crystal; symmetry; case; method; cell volume per atom [Å³/atom]; observed
Al3Ga5O12; P1; -; MACE-MPA-0 (machine-learned potential); 9; -
HfSiC2; P3m1; -; RPBE; 13; -
NiSi (nickel monosilicide); P6₃/mmc, No. 194; -; DFT-PBEsol; 12; NiSi (Pnma): volume = 12.10 Å³/atom (diffraction)
PtTl₄; Im3̄m, No. 229; at p = 4 GPa; PET-OMAD-S (machine-learned potential); 26; -
ordered InGa₀.₅Al₀.₅O₃; P6̄m2, No. 187; -; DFT (LDA); 11; -
Sc5Y2N7; R-3m; -; PET-MAD-S 1.6 (machine-learned potential); 12; -
La₂WO₆; I4̄2m, No. 121; (001) in-plane biaxial strain of +2%; DFT-PBE; 17; unstrained La2WO6 (Pmn21): volume = 15.04 Å³/atom (298 K, diffraction)
PbBi; R-3m; -; DFT-PBE; 32; -
cubic PbZrO3; Pm-3m; -; PET-OMAD-S (machine-learned potential); 14; PbZrO3 (Pbam): volume = 14.27 Å³/atom (100 K, diffraction)
GeHf₃O₈; P2/m, No. 10; -; optB88-vdW; 12; -
rock-salt germanium selenide; -; -; DFT-PBEsol; 22; GeSe (Pnma): volume = 22.91 Å³/atom (diffraction)
HfSSe; P3m1, No. 156; -; SevenNet-0+D3(BJ) (machine-learned potential); 22; -
ordered PbZr₀.₅Ti₀.₅O₃; P4/mmm, No. 123; -; SevenNet-0 (machine-learned potential); 14; -
ordered InAs₀.₅P₀.₅; P3m1, No. 156; -; DFT-PBEsol; 27; -
Co₂PdNi₂; R3̄m, No. 166; -; EAM (force field); 12; -
ordered In₀.₇₅Ga₀.₂₅Te; I422, No. 97; uniaxial [001] strain of -2.4%; MACE-MPA-0 (machine-learned potential); 32; -
ZrSe₂ (zirconium diselenide); P4₂/nmc, No. 137; -; DFT-PBEsol; 23; -
PbMg₂SeTe₂; Imm2, No. 44; uniaxial [010] strain of -1%; DFT-PBEsol; 35; -
LiAlHf₂O₆; Pmm2, No. 25; -; PW91; 13; -
ordered Ba₀.₅Sr₀.₅TiO₃; P4mm, No. 99; -; PET-MAD-S 1.6+D3(BJ) (machine-learned potential); 12; -
sinoite (disilicon dinitride oxide); -; -; SevenNet-0 (machine-learned potential); 12; volume = 11.70 Å³/atom (diffraction)
ordered Sb₀.₅P₀.₅AsAl; I4̄m2, No. 119; at p = 2 GPa; PBE+D3; 25; -
ordered Ba₀.₅Sr₀.₅O; P4/mmm, No. 123; at p = 6 GPa; DFT-PBEsol; 18; -
ordered W₀.₇₅Mo₀.₂₅SSe; Pmm2, No. 25; -; PBE+D3(BJ); 19; -
Au3AsS3; R3c; -; DFT-PBEsol; 21; -
TiTaSi4; C2/m; +0.5% biaxial strain in the (001) plane; DFT-PBEsol; 14; -
SiZrSnS₆; P3m1, No. 156; -; DFT-PBE; 20; -
SiSn; Cm; -0.75% uniaxial strain along [010]; GFN1-xTB (tight binding); 27; -
CO2; P6222; at 6 GPa; optB88-vdW; 8; CO2 (Pa-3) at ambient pressure: volume = 14.82 Å³/atom (150 K, diffraction)
HfV₂Nb₂N₅; R3m, No. 160; -; DFT-PBEsol; 10; -
WGeO4; R-3m; -; PET-OMat-S (machine-learned potential); 30; -
MnCoS₂; R3̄m, No. 166; uniaxial [0001] strain of +2%; DFT-PBEsol; 14; -